Calculated properties

compound & space group & system & functional & remark & result & experiment \\
\hline
TiZrZn$_{2}$O$_{6}$ & R3 & - & r2SCAN+rVV10 & - & formation energy -2.77 eV/atom & - \\
Li3InAl2Te6 & I-4 & - & GGA-PBEsol & without LO-TO splitting & highest zone-center phonon frequency 348 cm-1 & - \\
paramontroseite VO$_{2}$ & - & - & MACE-MPA-0 (machine-learned potential) & doubtful: it relaxed to a cell whose proportions differ from the given one's by over 8% & lowest optical phonon at the zone centre (negative if imaginary) 61.00 cm⁻¹ & - \\
FeCo$_{2}$MnN & P4/mmm & - & HSE & doubtful: it includes the strain energy of another functional's geometry & formation energy -0.16 eV/atom & - \\
AlPS4 & I-4 & +1% biaxial strain in the (001) plane & PET-OMat-S (machine-learned potential) & - & volume 23.9 Å³/atom & unstrained AlPS4 (P222): volume = 23.99 Å³/atom (diffraction) \\
CdFrCl$_{3}$ & Pm$\bar{3}$m & applied [110]–[001] shear of +1.5% & r²SCAN & - & mean distance to the nearest neighbour 2.857 Å; shortest distance from Cd to its first shell of neighbours 2.642 Å; longest distance from Cd to its first shell of neighbours 2.642 Å & - \\
Al$_{2}$Co$_{3}$Mo$_{3}$ & R32 & P = 8 GPa & GGA-PBEsol & - & lowest optical phonon at the zone centre (negative if imaginary) 78.78 cm⁻¹ & - \\
TiCd$_{2}$Se$_{2}$S$_{2}$ & Fmm2 & - & GGA-PBEsol & - & mean electron effective mass 0.60 m_e & - \\